First-principles data

wurtzite CdSe
functional: MACE-MPA-0 (machine-learned potential)
atomic volume: 30.3 A^3/atom
experiment: volume 28.05 Å³/atom (diffraction)

Hf₂VN₃ (space group Immm)
functional: PBEsol
atomic volume: 10.6 A^3/atom

SrMgIn2Al (space group I-4m2)
functional: PBEsol
atomic volume: 25.6 A^3/atom

HfNb₂Mo (space group P4/mmm)
functional: r2SCAN
atomic volume: 18.3 A^3/atom

TiMnNiAl (space group F4̄3m)
functional: PBEsol
atomic volume: 12.3 A^3/atom

Cd3HgTe4 (space group Amm2)
functional: SCAN+rVV10
atomic volume: 36.2 A^3/atom

HgTe (space group F-43m), at 6 GPa
functional: Stillinger-Weber (force field)
atomic volume: 29.9 A^3/atom
experiment: HgTe (F-43m) at ambient pressure: volume 33.50 Å³/atom (diffraction)

ordered InP₀.₇₅As₀.₂₅ (space group P3m1), uniaxial [0001] strain of +0.8%
functional: HSE06
atomic volume: 26.5 A^3/atom